Computed values

Within HSE06, Ag2ZnSnS4 in I-42m is found to have a calculated band gap of 1.4 eV.
Within HSE06, BaZn2O3 in Cmc21 is found to have a calculated band gap of 3.5 eV.
Within HSE06+D3, hexagonal MoTe<sub>2</sub> in P6<sub>3</sub>/mmc is found to have a calculated band gap of 0.9 eV. When it is measured, the band gap is 0.88 eV (2H, 300 K, infrared measurement at ambient conditions).
Within HSE06, orthorhombic NaLiSe in Pnma is found to have a calculated band gap of 3.5 eV.
orthorhombic Rb<sub>2</sub>VO<sub>3</sub> in Cmce was studied in r²SCANh, where its calculated band gap equals 2.0 eV.
Within HSE06, cubic AgZnMn<sub>4</sub>Se<sub>8</sub> in F-43m is found to have a calculated band gap of 0.0 eV.
Within HSE06, PrGaTe2 in P21/m (remark: 4f levels left out) is found to have a calculated band gap of 1.3 eV.
rhombohedral S in R-3 was studied in HSE06, where its calculated band gap equals 2.9 eV. In experiments on S (Fddd), the band gap is 2.65 eV (direct).
Within HSE06, cubic BiPtS in P2<sub>1</sub>3 is found to have a calculated band gap of 0.0 eV.
Within HSE06, wurtzite-stannite Cu<sub>2</sub>CdSiSe<sub>4</sub> is found to have a calculated band gap of 1.6 eV.
Within r2SCAN, rhombohedral Y<sub>6</sub>IrO<sub>12</sub> in R-3 is found to have a calculated band gap of 1.0 eV.
orthorhombic Ni<sub>4</sub>InSb in Cmcm was studied in r2SCAN, where its calculated band gap equals 0.0 eV.